Computed values

When inverse spinel ferrosoferric oxide is calculated with HSE06 hybrid DFT, the V/N is 10.8 Å3/atom. In the lab, it shows a volume of 10.56 Å³/atom (diffraction).

When the Sr-Rh-Zn compound Sr2Rh3Zn (R-3m) is calculated with r2SCAN meta-GGA, the ρ_calc is 7.970 g/cm3, the average distance from each atom to its closest neighbor is 2.809 Å, the lattice constant a is 5.582 Å, the unit-cell edge length c is 12.72 Å and the mean bond length between the Sr site and its 16 nearest neighbours is 3.234 Å.

We ran DFT-LDA on vanadium lead iodide (VPb2I6) (C2/m) and found that its wavenumber of the lowest-lying optical phonon at the Brillouin zone centre (negative if imaginary) is 14.46 cm⁻¹.

When lithium zirconium ruthenium phosphide (LiZrRuP) (F-43m) is calculated with DFT (PBEsol), the harmonic average of the effective mass of holes over crystal directions is 0.648 m_e, the VRH shear modulus G is 63.79 GPa, the VRH Young's modulus is 169.7 GPa, the elastic stiffness c11 is 224.7 GPa and the elastic stiffness c12 is 136.9 GPa.

We ran HISS on the Mn-Ga-Al compound MnGaAl2 (I4/mmm) and found that its theoretical band gap Eg is 0.00 eV.

When cesium potassium gold chloride (CsKAuCl) (R3m) is calculated with r2SCAN+D4, the Γ-point frequency of the computational cell's topmost phonon branch is 132.5 cm⁻¹.

When Mg3Zn3S4Te2 (P3m1) is calculated with MS0, the V/N is 24.3 Å3/atom.

When Sn2Si3C3 (Pm) (-0.5% biaxial strain in the (100) plane) is calculated with r2SCAN meta-GGA, the wavenumber of the lowest-lying optical phonon at the Brillouin zone centre (negative if imaginary) is 85.10 cm⁻¹.